Simulation summary

The (110) surface of Nb [Im-3m] was studied in r2SCAN, where its E_vac − E_F equals 4.58 eV. Experimentally, the (110) surface of Nb (Im-3m) has a work function of 4.33 eV ((110) face, photoelectric). The (190) surface of Ta3NbB [Cmcm] was studied in r2SCAN+rVV10, where its E_vac − E_F equals 4.83 eV. The (0 1 0) face of Al₉Ir₃Pr₂ [Cmcm] was studied in r2SCAN, where its E_vac − E_F equals 3.36 eV. Within r2SCAN, the (20-1) surface of Fe5Co4Ge [C2/m] is found to have an E_vac − E_F of 4.35 eV. Within r2SCAN, the (3 1 1) face of iron germanide [C2/m] is found to have an E_vac − E_F of 4.41 eV. The (0 1 0) face of CrB-type manganese monoboride was studied in r2SCAN, where its E_vac − E_F equals 3.66 eV. Within r2SCAN+rVV10, the (0 0 1) face of Cd₁₁Na₃ [Immm] is found to have an E_vac − E_F of 3.44 eV. The (11-21) face of tricobalt nitride [P6₃22] was studied in r2SCAN, where its E_vac − E_F equals 4.88 eV. Within r2SCAN, the (1 1 2) face of Co₂FeMn [P4/mmm] is found to have an E_vac − E_F of 4.11 eV. The (130) surface of CeV2O5 [Pbam] was studied in r2SCAN, where its E_vac − E_F equals 3.91 eV. Within r2SCAN, the (101) surface of ZrFeSi [Pnma] is found to have an E_vac − E_F of 3.52 eV. The (201) surface of Y3Hf2N4 [C2/m] was studied in r2SCAN, where its E_vac − E_F equals 2.81 eV. The (10-11) face of BiPd [P6₃/mmc] was studied in r2SCAN, where its E_vac − E_F equals 4.40 eV. Within PBEsol, the (10-10) face of Hf₄AlN₃ [P6₃/mmc] is found to have an E_vac − E_F of 3.23 eV. Within r2SCAN+rVV10, the (112) surface of SmNi2Sb2 [P4/nmm] (no spin) is found to have an E_vac − E_F of 4.22 eV. The (10-14) face of pilsenite (Bi₄Te₃) was studied in r2SCAN+D4, where its E_vac − E_F equals 4.34 eV. The (1 1 1) face of Sn₄Pt [Ccce] was studied in PBEsol, where its E_vac − E_F equals 4.19 eV. In the lab, Sn4Pt (orthorhombic Sn4Pt, Ccce) shows a work function of 4.7 eV (film, (010) face, photoemission secondary electron cut-off). The (1 0 0) face of InPtGe [P4/nmm] was studied in r2SCAN, where its E_vac − E_F equals 4.55 eV. Within r2SCAN, the (2 0 1) face of W₄Nb [C2/m] is found to have an E_vac − E_F of 4.05 eV. Within LDA, the (3 0 1) face of Rh₄Ni₅ [I4/mmm] is found to have an E_vac − E_F of 5.53 eV. Within r2SCAN, the (1 0 0) face of NaCl-type lanthanum antimonide is found to have an E_vac − E_F of 3.88 eV. Within r2SCAN, the (11-20) face of GaCoMn [P-3m1] is found to have an E_vac − E_F of 4.64 eV. Within r2SCAN, the (0 1 0) face of Zr₂Te₃ [C2/m] is found to have an E_vac − E_F of 4.35 eV. The (211) surface of B2 MgAg [Pm-3m] was studied in r2SCAN, where its E_vac − E_F equals 3.68 eV. Within r2SCAN, the (0 0 1) face of Sc₃CO₂ [Immm] is found to have an E_vac − E_F of 2.65 eV. The (1 1 2) face of Cu₈Ni₄Y [I4/mmm] (no spin) was studied in r2SCAN, where its E_vac − E_F equals 4.29 eV. The (11-20) surface of Ca9Bi3N2 [P-3m1] was studied in r2SCAN, where its E_vac − E_F equals 2.83 eV. The (3 2 1) face of Sn₇Os₃ [Im-3m] was studied in r2SCAN, where its E_vac − E_F equals 4.34 eV. The (01-18) face of Y₄As₃ [R-3m] was studied in r2SCAN, where its E_vac − E_F equals 3.36 eV. Within r2SCAN, the (2 0 3) face of MgTh [P4/nmm] is found to have an E_vac − E_F of 3.63 eV. The (112) surface of SrCa2Zn4 [Immm] was studied in r2SCAN, where its E_vac − E_F equals 3.07 eV. Within PBEsol, the (112) surface of DyB2C2 [P4/mbm] is found to have an E_vac − E_F of 2.72 eV.